* NaInSe2 [No. 166]: PET-OMAD-S (machine-learned potential) (remark: without LO-TO splitting) maximum zone-center phonon frequency (no LO-TO splitting) 199 1/cm
* YIn2Cu3O6 [No. 12]: DFT-PBEsol average distance from Y to its 6 nearest neighbors 2.267 angstrom, average distance from In to its 6 nearest neighbors 2.193 angstrom
* γ′-TaCo3, +1% strain applied along the [001] axis: DFT (LDA) density of states N(E) averaged over approximately EF ± 0.2 eV 1.024 states/eV per atom, average electron speed at the Fermi level 2.544 10⁵ m/s
* sphalerite ZnSe, +1% strain applied along the [001] axis: DFT-PBEsol (remark: without LO-TO splitting) maximum zone-center phonon frequency (no LO-TO splitting) 209 1/cm [measured: unstrained ZnSe (zincblende, F-43m): highest zone-centre phonon = 207 cm⁻¹ (Raman scattering)]
* Zn2SeTe [No. 115]: DFT-PBEsol length of lattice vector a 4.147 angstrom, c-axis length 5.842 angstrom, ρ_calc 5.576 g/cm^3, ⟨dNN⟩ 2.507 angstrom, shortest Se–X distance (X in the first shell) 2.476 angstrom, maximum distance from Se to its first-shell neighbors 2.476 angstrom
* KScTe2 [No. 166]: DFT-PBEsol electron effective mass 0.59 m_e
* rock-salt PbSe, +1.2% strain applied along the [001] axis: DFT (r2SCAN) electron effective mass 0.15 m_e [measured: unstrained PbSe (NaCl type, Fm-3m): electron mass = 0.3 m_e (300 K, density-of-states)]
* GaBAs2 [R3m]: PET-OMAD-S (machine-learned potential) atomic volume 18 Å³ per atom